| formula | symmetry | system | experimental value | theory | theoretical band gap Eg [eV] |
|---|---|---|---|---|---|
| HfO2 | Pca21 | (100) surface, 7.8 Å film | HfO2 (phase not stated): band gap = 5.6 eV (approximate, gate dielectric) | HSE06@PBE | 5.92 |
| NiO8ICl | R3, no. 146 | 2D sheet, 2 layers | - | PBE0 | 4.20 |
| rock-salt lead selenide | Fm-3m, no. 225 | - | band gap = 0.27 eV (powder, diffuse reflectance) | GGA-PBEsol | 0.17 |
| hcp Tc | P63/mmc | (10-10) surface, 9.4 Å film | bulk Tc (hcp, P63/mmc): band gap = 0 eV (a metal, no gap) | GGA-PBE | 0.00 |
| WPdSi | Pnma, no. 62 | (001) face, 14.9 Å film | - | GGA-PBE | 0.00 |
| tantalum pentoxide | Cmmm, no. 65 | (110) face, 14.9 Å film | bulk Ta2O5 (phase not stated): band gap = 3.9 eV | optB88-vdW | 2.34 |
| HfTiS6 | Pm | - | - | PBE+D3(BJ) | 0.55 |
| gold | - | thin film exposing the (110) face, about 9 Å thick, with Cu for the outermost Au | - | GGA-PBE | 0.00 |
| ordered NiSe0.5S0.5 | P-6m2, no. 187 | (11-20) face, 3.6 Å film | - | GGA-PBE | 0.00 |
| Ge3Si | P63mc | (10-10) surface, 6.9 Å film, hydrogen-capped | - | HSE06@PBE | 1.68 |
| hafnium germanate | Cmmm, no. 65 | (100) face, 6.5 Å film | - | HSE06@PBE | 3.15 |
| ferroelectric LiNbO3 | R3c | - | band gap = 4.0 eV (trigonal) | HSE | 4.93 |
| ordered LiMgAs0.25P0.75 | P-43m, no. 215 | - | - | HSE06@PBE | 2.00 |
| titanium dioxide | P6_3/mmc, no. 194 | - | TiO2 (anatase, I41/amd): band gap = 3.2 eV | HSEsol | 4.84 |
| TiWO4 | I-4m2, no. 119 | (100) face, 7.8 Å film | - | AM05 | 0.00 |
| NbMnGe4 | - | thin film exposing the (100) face, about 8 Å thick ({001} on the underlying tetragonal axes), with Sn for the outermost Ge | - | r²SCAN | 0.00 |
| rutile-type tungsten dioxide | - | (100) face, 9.9 Å film | - | LDA | 0.00 |
| SnGeSi10 | Pm, no. 6 | - | - | HSE | 0.82 |
| Heusler TiAlRu2 | Fm-3m, no. 225 | (110) face, 6.4 Å film | - | GGA-PBEsol | 0.00 |
| ordered BaSi0.75Ge0.25O3 | P1, no. 1 | - | - | r2SCAN0 | 7.07 |
| AgCu6 | C2/m, no. 12 | (001) face, 17.2 Å film | - | r²SCAN | 0.00 |
| ordered AlP0.5As0.5 | R3m, no. 160 | (11-20) face, 7.9 Å film | - | LDA | 1.16 |
| CsRbSe3 | Cmc2_1, no. 36 | - | - | GGA-PBE | 0.65 |
| ordered Na0.5Li0.5AlS2 | P3m1, no. 156 | (11-20) face, 9.6 Å film | - | HSE06@PBE | 3.40 |